Simulation summary

Task: estimate the optB88-vdW result for Mn4FePtNi4 (P4mm) (+1.6% biaxial strain in the (001) plane, other dimensions held).
Answer: density of states within about 0.2 eV of the Fermi level 0.829 states/eV per atom, spin polarisation near the Fermi level -30.87 % and largest spin moment on one atom 3.437 μB

Task: estimate the PBEsol+DMFT result for tetragonal Co2PtPd (P4/mmm) (-1% [001] uniaxial strain).
Answer: largest lasting moment of a d shell in the paramagnet 1.797 μB and largest instantaneous moment of a d shell 1.944 μB

Q: What does PBEsol+DMFT give for CaCoAs2 (P4/nmm) (at 6 GPa)?
A: The largest lasting moment of a d shell in the paramagnet is 0.273 μB, the largest instantaneous moment of a d shell is 1.396 μB and the mass enhancement of the quasiparticles is 1.346.

Q: What does MS-B86bl give for tetragonal Gd2PtAl4Si2 (I4/mmm) (remark: doubtful: it includes the strain energy of another functional's geometry)?
A: The formation energy is -0.73 eV per atom.

Q: What does GGA-PBEsol give for CdZnSe2 (P4/mmm)?
A: The bulk modulus is 76 GPa.

Task: estimate the DFT-LDA result for monoclinic C2H2N6O4 (P2_1/c) (pressurized to 1.5 GPa).
Answer: volume 9.5 Å³ per atom
In the lab, C2H2N6O4 (P21/c) at ambient pressure shows a volume of 11.47 Å³/atom (293 K, diffraction).

Task: estimate the HLE17 result for tetragonal Cs2MgPbP2 (P-4m2) (in the Cs2MgCdP2 lattice) (remark: doubtful: so small a gap may close between the k-points).
Answer: calculated band gap 0.06 eV

Q: What does HSE give for tetragonal ordered SrTa0.5Nb0.5NO2 (P4cc)?
A: The calculated band gap is 2.73 eV.

Q: What does TPSSh give for Sr2ZrPbO6 (Pmma)?
A: The calculated band gap is 2.99 eV.

Q: What does GGA-PBEsol give for trigonal MgZn5Te6 (P3m1)?
A: The elastic constant C13 is 27.77 GPa, the elastic constant C33 is 88.97 GPa, the elastic constant C44 is 16.84 GPa, the Poisson's ratio (Hill average) is 0.307, the longitudinal speed of sound in a polycrystal is 3.751 km/s and the transverse speed of sound in a polycrystal is 1.979 km/s.

Task: estimate the GGA-PBEsol result for Mn2Sn (P-62m) (on the lattice of Mn2Ge).
Answer: magnetic moment 1.79 μB per atom
Experimentally, unstrained Mn2Sn (P63/mmc) has a saturation moment per atom of 0.9 μB.

Q: What does r²SCAN give for tetragonal Zn7CuO8 (P4/mmm) (biaxial ε∥ = -1%, (110) plane)?
A: The lattice constant a is 4.274 Å, the lattice constant c is 8.381 Å, the density is 7.043 g/cm³, the mean distance to the nearest neighbour is 2.088 Å, the shortest distance from Cu to its first shell of neighbours is 2.070 Å and the longest distance from Cu to its first shell of neighbours is 2.137 Å.

Q: What does HSE give for cubic Pd3In (Pm-3m) (+3.6% (110) biaxial strain, out-of-plane dimension fixed)?
A: The density of states within about 0.2 eV of the Fermi level is 0.414 states/eV per atom and the mean Fermi velocity is 6.288 10⁵ m/s.

Task: estimate the WC result for trigonal Zr6N (P-31m) (+1% [11-20] uniaxial strain).
Answer: density of states within about 0.2 eV of the Fermi level 0.926 states/eV per atom

Q: What does GGA-PBEsol give for TiPtSi2 (Pmmm)?
A: The lowest optical phonon at the zone centre (negative if imaginary) is 56.89 cm⁻¹.

Q: What does mBJ give for Pb4Sn2S3Se3 (Cm) (-1.5% biaxial strain in the (100) plane)?
A: The calculated smallest direct gap is 0.613 eV.

Task: estimate the MACE-MPA-0 (machine-learned potential) result for rhombohedral PbBi2HfO6 (R3) (in the CaBi2HfO6 lattice).
Answer: elastic constant C44 32.57 GPa and Poisson's ratio (Hill average) 0.406

Q: What does LDA+U give for tetragonal SrCrF4 (I4/mcm) (non-spin-polarized) (remark: doubtful: it includes the strain energy of another functional's geometry)?
A: The energy relative to the ferromagnetic start is 3732 meV per Cr atom.

Q: What does GGA-PBEsol give for trigonal MgCu2F6 (P-31m) (remark: doubtful: the cell is unstable against strain in DFT)?
A: The elastic constant C11 is 82.54 GPa, the elastic constant C12 is 156.3 GPa, the elastic constant C13 is 82.41 GPa, the elastic constant C33 is 111.0 GPa and the elastic constant C44 is -72.59 GPa.

Q: What does HSE give for hexagonal UCo6Ge6 (P6/mmm)?
A: The density of states within about 0.4 eV of the Fermi level is 0.259 states/eV per atom, the spin polarisation near the Fermi level is -12.63 % and the largest spin moment on one atom is 1.825 μB.

Task: estimate the r²SCAN result for orthorhombic Ba2SnBi2 (Immm).
Answer: calculated band gap 0.00 eV

Q: What does PBEsol+D3 give for MgSnCl6 (R-3)?
A: The formation energy is -1.40 eV per atom.

Task: estimate the EAM (force field) result for Co6PdNi5 (Immm) (remark: without LO-TO splitting).
Answer: highest zone-center phonon 305 cm⁻¹

Q: What does r²SCAN give for cubic tin telluride (Pm-3m) (pressurized to 8 GPa)?
A: The density of states within about 0.2 eV of the Fermi level is 0.570 states/eV per atom and the mean Fermi velocity is 9.854 10⁵ m/s.